DFT results

Calculations on CaCo2Ga3 (space group Cmcm) with GGA-PBE yield a formation energy of -0.37 eV atom⁻¹.
With GGA-PBE, we obtain for rock-salt PSc a lattice parameter a of 5.311 Å, a D_calc of 3.367 g/cm³ and a mean distance to the closest neighbouring atom of 2.655 Å. Measurements on PSc (Fm-3m) find a = 5.309 Å (NaCl type, 298 K) and a density of 3.365 g/cm³ (NaCl type, powder, x-ray density).
Calculations on AsGa2P (space group Cm) with PBEsol+D3 yield a volume per atom of 21.4 Å^3/atom.
With PBE+U, we obtain for Ag4Cr3AlO8 (space group C2/m) a formation energy of -1.72 eV atom⁻¹.
Calculations on FeLiSb (space group P4/nmm) with SCAN yield a magnetization M of 0.91 μB/atom.
Calculations on BaO2 (space group Pnma) (4.5 GPa) with r²SCAN yield a longest center-to-vertex distance in the O coordination polyhedron of 1.461 Å and a ΔV/V of -5.580 %.
With GGA-PBEsol, we obtain for rutile HfO2 (space group P42/mnm) (+1.6% biaxial strain in the (001) plane) an out-of-plane strain normal to (001) of -0.966 %.
Calculations on Cu2H6Li (space group P321) (at the lattice parameters of LiAg2H6) with GGA-PBEsol yield a mean distance to the closest neighbouring atom of 1.778 Å and a Cu-site bond length averaged over the 6 nearest neighbours of 1.717 Å.
With HSE03, we obtain for ZrTiCo2P2 (space group P-4m2) a computed minimum direct energy gap of 1.782 eV.
With GGA-PBE, we obtain for Al4F3N3 (space group C2) a hole eff. mass (directional harmonic avg.) of 1.976 m₀.
With SevenNet-l3i5 (machine-learned potential), we obtain for BaSrHfSnO6 (space group I-4) (remark: without LO-TO splitting) a highest Γ-point phonon frequency of 766 cm-1.
Calculations on As3Co5Eu (space group Cmcm) with PBE+U yield a lattice parameter a of 3.744 Å, a unit-cell edge length b of 12.04 Å and a lattice parameter c of 11.77 Å.
Calculations on Bi5SbSe6 (space group P3m1) (sheared by +2.25% between the [1-100] and [0001] axes) with PBE+D3(BJ) yield a strain energy of 1.498 meV per atom and a tangential stress of 0.768 GPa.
With r²SCAN, we obtain for Co4HfZrSi4 (space group P4/mmm) (+2.4% uniaxial strain along [110]) an average DOS within approximately ±0.2 eV of the Fermi level of 0.514 states/eV per atom, a strain energy of 7.215 meV per atom and a uniaxial stress (tension positive) of 7.060 GPa.
Calculations on Ag3Au3Bi2 (space group Pm) (at 1.5 GPa) with LDA yield an average DOS within approximately ±0.2 eV of the Fermi level of 0.351 states/eV per atom.
With GGA-PBEsol, we obtain for spinel CuRh2Se4 (-0.8% (001) biaxial strain) an average DOS within approximately ±0.4 eV of the Fermi level of 0.437 states/eV per atom, a strain energy of 1.078 meV per atom and an average in-plane stress (tensile positive) of -1.113 GPa.
Calculations on Ba2O9SrTi3 (space group Cm) (-1% (001) biaxial strain) with PBE+U (remark: doubtful) yield a m_e* of 0.66 m₀.
Calculations on CaGa2Al2 (space group Imm2) with GGA-PBE yield an average DOS within approximately ±0.2 eV of the Fermi level of 0.265 states/eV per atom.
With MEAM (force field), we obtain for PtCu5 (space group Cmmm) (+1% uniaxial strain along [001]) a volume per atom of 12.4 Å^3/atom.
With LDA, we obtain for CuAlS2 (space group I-42d) (on the lattice of CuAlSe2) a computed band gap E_g of 0.97 eV. Measurements on unstrained CuAlS2 (I-42d) find a band gap of 3.45 eV.
With revPBE, we obtain for demicheleite-(Cl) (BiClS) a computed minimum direct energy gap of 1.949 eV. Experiment gives it a band gap of 1.9 eV (powder).
Calculations on SiGe (space group P3m1) (-1% biaxial strain in the (10-10) plane) with GGA-PBEsol yield a lowest ω_opt(Γ) (< 0 if imaginary) of 59.38 cm-1.
With GGA-PBEsol, we obtain for AgCrTe2 (space group R3m) a D_calc of 6.899 g/cm³, a mean distance to the closest neighbouring atom of 2.695 Å, a lattice parameter a of 4.037 Å, a lattice parameter c of 21.24 Å and a first-shell ⟨d⟩ at the Te site of 2.748 Å.
Calculations on anatase TiO2 (space group I41/amd) (at 12 GPa) with GGA-PBE yield a lattice parameter a of 3.770 Å, a lattice parameter c of 9.258 Å, a D_calc of 4.031 g/cm³, a mean distance to the closest neighbouring atom of 1.917 Å, a smallest first-neighbour distance of oxygen of 1.917 Å and a longest center-to-vertex distance in the O coordination polyhedron of 1.968 Å. In the lab, TiO2 (anatase, I41/amd) at ambient pressure shows a = 3.784, c = 9.514 Å and a density of 3.84 g/cm³.